According to AM05, 3C-carborundum (at 15 GPa) has a calculated smallest direct gap of 4.501 eV. Experimentally, SiC (3C, F-43m) at ambient pressure has a smallest direct gap of 5.8 eV (X5v-X1c critical point transition, assigned with band calculation, reflectivity).

According to PBE, TiMo (space group Pm$\bar{3}$m) has a N(E) within ~0.2 eV of E$_F$ of 1.776 states/eV per atom and a Fermi-surface average of v$_F$ of 4.092 10⁵ m/s.

At the LDA level, PbTa2O6 (space group P-31m) shows a volume of 13.8 Å³/atom.

At the PBEsol level, KRuF6 (space group R-3m) shows a volumetric mass density of 3.484 g cm⁻³, a mean nearest-neighbour (NN) spacing of 1.995 Å, a lattice constant a of 7.556 Å, a c lattice constant of 7.350 Å and a ⟨d⟩ from the Ru site to its 6 NNs of 1.872 Å.

At the SevenNet-l3i5 (machine-learned potential) level, Cu (copper) (space group Fm$\bar{3}$m) (+0.75% biaxial strain in the (001) plane) shows a volume of 11.8 Å³/atom. In the lab, unstrained Cu (Fm-3m) shows a volume of 11.81 Å³/atom (diffraction).

At the SevenNet-l3i5 (machine-learned potential) level, antifluorite dirubidium selenide (space group Fm$\bar{3}$m) shows a volume of 44.7 Å³/atom. As measured, it has a volume of 42.97 Å³/atom (diffraction).

At the PBEsol level, W$_5$Mo$_3$ (space group R32) shows a second-order elastic constant C$_{33}$ of 421.9 GPa, a second-order elastic constant C$_{44}$ of 166.9 GPa, a Hill-averaged Poisson ratio of 0.315, a polycrystalline P-wave velocity of 5.444 km s⁻¹, a polycrystalline shear wave velocity of 2.831 km s⁻¹ and a θ$_D$ from elastic constants of 375.8 K.

At the PET-OMAD-S (machine-learned potential) level, pyrite ferrous disulfide (space group Pa$\bar{3}$) shows a bulk modulus of 168 GPa. Measurements on it find a bulk modulus of 143 GPa (pyrite, from measured single-crystal elastic constants).

At the PET-OMAD-S (machine-learned potential) level, SrCd2As2 (space group P-3m1) (remark: without LO-TO splitting) shows a highest-frequency Γ mode without LO–TO splitting of 167 cm⁻¹.

At the PBEsol level, cristobalite-type BPO4 (space group I-4) (+1% biaxial strain in the (100) plane) shows a bulk modulus of 53 GPa. Experimentally, BPO4 (I-4) has a bulk modulus of 56 GPa (powder, high-pressure X-ray diffraction).

According to WC, rock-salt columbium carbide has a N(E) within ~0.4 eV of E$_F$ of 0.361 states/eV per atom.

At the r2SCAN level, hcp hafnium metal (space group P6$_3$/mmc) shows a volume of 22.3 Å³/atom. Experiment gives Hf (P63/mmc) a volume of 22.35 Å³/atom (diffraction).

At the PBEsol level, VPdSi (space group P4/nmm) (on the lattice of TiPdSi) shows a c-axis resistivity–mean free path product of 27.86 10⁻¹⁶ Ω m².

According to PBEsol, Ti2InC (space group P63/mmc) (-1% biaxial strain in the (0001) plane) has a volume of 14.4 Å³/atom.

At the r2SCAN level, NbP (niobium monophosphide) (space group P$\bar{6}$m2) shows a N(E) within ~0.2 eV of E$_F$ of 0.219 states/eV per atom, a Fermi-surface average of v$_F$ of 3.408 10⁵ m/s, a directionally averaged bare plasma frequency of 2.189 eV, an intraband plasma frequency ω$_p$ (E ∥ ab) of 1.929 eV, a c-axis Drude plasma frequency of 2.634 eV and a directionally averaged resistivity–mean free path product of 44.69 10⁻¹⁶ Ω m².

According to PBEsol+SOC, Os (osmium) (space group P6$_3$/mmc) (-0.8% biaxial strain in the (0001) plane) has a calculated VBM–CBM gap of 0.00 eV. In experiments on unstrained Os (P63/mmc), the band gap is 0 eV (a metal, no gap).